Calculated properties

rigid-ion Morse (force field) run on Ge1 O8 Si2 Sn1 (P2/m) finished: average volume per atom = 9.4 Å³/atom
r²SCAN+D3(BJ)-ATM run on S4 Ta1 W1 (Cm) finished: average volume per atom = 18.8 Å³/atom
DFT (PBEsol) run on Nb1 Si2 Ti1 (Immm) finished: average volume per atom = 14.8 Å³/atom
SevenNet-0 (machine-learned potential) run on Hf6ZrMoN4 (Imm2) finished: average volume per atom = 15.2 Å³/atom
PET-MAD-S 1.6+D3(BJ) (machine-learned potential) run on sodium yttrium fluoride (R-3m) finished: average volume per atom = 13.6 Å³/atom
DFT (PBE) run on Co1 Fe1 (R-3m) finished: average volume per atom = 11.5 Å³/atom; vs experimental value: Co1 Fe1 (Pm-3m): volume = 11.66 Å³/atom (diffraction)
DFT (PBE) run on Ag3AsO4 (P-43n) finished: average volume per atom = 15.2 Å³/atom; vs experimental value: volume = 14.31 Å³/atom (diffraction)
MACE-MPA-0 (machine-learned potential) run on AgY (Pm-3m) finished: average volume per atom = 24.4 Å³/atom; vs experimental value: volume = 23.70 Å³/atom (diffraction)
optB88-vdW run on Cl8 Hf1 Zr1 (P2) finished: average volume per atom = 26.8 Å³/atom
PET-OMAD-S (machine-learned potential) run on Al5 Ga1 N6 (P31m) finished: average volume per atom = 10.6 Å³/atom
DFT (PBE) run on RhCo (R-3m) finished: average volume per atom = 12.9 Å³/atom
DFT (LDA) run on lithium (Im-3m) finished: average volume per atom = 19.0 Å³/atom; vs experimental value: volume = 21.63 Å³/atom (293 K, diffraction)